| Formula | Space group | Functional | Bulk elastic modulus [GPa] | experiment |
|---|---|---|---|---|
| In5P3S3 | Pmm2 | r2SCAN+rVV10 | 43 | - |
| Ni3Si | P63/mmc | DFT (r2SCAN) | 240 | - |
| Cu2CdSiTe3S | Cm | DFT (r2SCAN) | 59 | - |
| Ho4BS3 | R-3m | DFT (LDA) | 108 | - |
| LaAsP4 | P21/m | DFT (r2SCAN) | 59 | - |
| SnAu2Sr2 | P4/mbm | DFT (r2SCAN) | 48 | - |
| Sr7GeN6 | Pbcn | DFT (r2SCAN) | 67 | - |
| In2Ca2O5 | Pnma | DFT (r2SCAN) | 109 | - |
| Ti5Nb3 | Pmm2 | DFT (r2SCAN) | 121 | - |
| Y4Sb3S | R-3m | r2SCAN+rVV10 | 71 | - |
| Tl4Mg4Pr3 | Immm | DFT (r2SCAN) | 53 | - |
| Ga4Fe | Im-3m | DFT (r2SCAN) | 89 | - |
| Li2WO4 | Fd-3m | r2SCAN+U | 73 | - |
| Y3O4Br | Cmcm | DFT (r2SCAN) | 112 | - |
| wadeite-type ZrRb2Si3O9 | - | DFT (r2SCAN) | 69 | - |
| Cu2Y2O5 | Pnma | r2SCAN+U | 117 | - |
| hexagonal GaTe | - | r2SCAN+D4 | 25 | GaTe (C2/m): bulk modulus = 36.1 GPa (high-pressure diffraction) |
| Bi4Cd3Ba2 | Cmce | r2SCAN+rVV10 | 41 | - |
| CuPd5P | P4/mmm | DFT (r2SCAN) | 177 | - |
| beta′-ZnAg | - | DFT (r2SCAN) | 109 | - |
| BeHfSi | P63/mmc | r2SCAN+rVV10 | 155 | - |
| AlSiTe3 | P-31m | r2SCAN+rVV10 | 30 | - |
| TiY4N4 | I4/m | DFT (r2SCAN) | 138 | - |
| ordered HgTe0.2Se0.8 | I-4 | r2SCAN+rVV10 | 50 | - |